1. Ge1 S1 Se1, sheet: optB88-vdW (remark: doubtful) valence band maximum below the vacuum level 6.24 eV
2. Mo1 O2 Se1 in P4/mmm, no. 123: PBE formation energy from the elements -1.23 eV/atom
3. Mo3 S6 Se2 W1 in Pm, no. 6, +1% uniaxial strain parallel to [010]: GFN1-xTB (tight binding) (remark: doubtful: it relaxed to a cell whose proportions differ from the given one's by over 8%) directionally averaged hole effective mass (harmonic mean) 0.950 mₑ, strain-induced change in total energy 0.813 meV/atom, σ (uniaxial, tension positive) 1.420 GPa
4. calcite-type chromium borate: r2SCAN atomic volume 8.7 Å³/atom [experiment: volume = 8.59 Å³/atom (diffraction)]
5. InGaAl2N4 in P3m1: PET-OMat-S (machine-learned potential) atomic volume 12.2 Å³/atom
6. Hf1 S2 Se2 Sn1, sheet, +1.5% uniaxial strain along the shortest lattice vector, other dimensions fixed: MACE-MPA-0 (machine-learned potential) strain-induced change in total energy 1.868 meV/atom, 2D uniaxial stress σ (positive in tension) 0.951 N/m
7. MgZnSe2 in P63mc, at 8 GPa: LDA unit cell dimension a 3.896 Å, unit-cell parameter c 12.86 Å, mass density 4.863 g/cc, mean nearest-neighbour (NN) spacing 2.369 Å, smallest first-neighbour distance of magnesium 2.420 Å, d_max from Mg to its first coordination shell 2.453 Å
8. N1 Te2 Ti1 Zr1, sheet, ε_biax = +1.5% in plane: PBEsol density of states within about 0.2 eV of the Fermi energy 0.386 states/eV per atom, strain-induced change in total energy 6.180 meV/atom, average in-plane stress σ2D (+ tensile, − compressive) 3.336 N/m
9. Al1 B4 Cr3 in Pmmm, no. 47: PBE density of states within about 0.2 eV of the Fermi energy 0.495 states/eV per atom
10. Pb3HfSn2O9 in P4/mmm: PBE (remark: doubtful: it includes the strain energy of another functional's geometry) formation energy from the elements -1.71 eV/atom
11. Cd1 O4 Zn3 in Amm2, no. 38: PBEsol (remark: without LO-TO splitting) highest phonon wavenumber at q = 0 (without LO–TO splitting) 572 cm⁻¹
12. Pb1 V3 in P6_3/mmc, no. 194, (0001) plane strained biaxially by -0.5%: PET-OMat-S (machine-learned potential) strain-induced change in total energy 0.489 meV/atom, mean in-plane stress σ∥ (positive = tensile) -0.961 GPa
13. Ge1 Si3 in P-4m2, no. 115, (100) plane strained biaxially by +2.4%: PBE computed direct band gap 0.489 eV
14. alpha-silver orthovanadate: r2SCAN electron band mass 1.47 mₑ
15. InAlSe2Te in Cm, +0.75% uniaxial strain along [100]: LDA density of states within about 0.2 eV of the Fermi energy 0.137 states/eV per atom
16. zinc orthotellurate in R3, no. 146, (0001) plane strained biaxially by -2.4%: SevenNet-l3i5 (machine-learned potential) atomic volume 10.9 Å³/atom [experiment: unstrained Zn3TeO6 (C2/c): volume = 11.32 Å³/atom (293 K, diffraction)]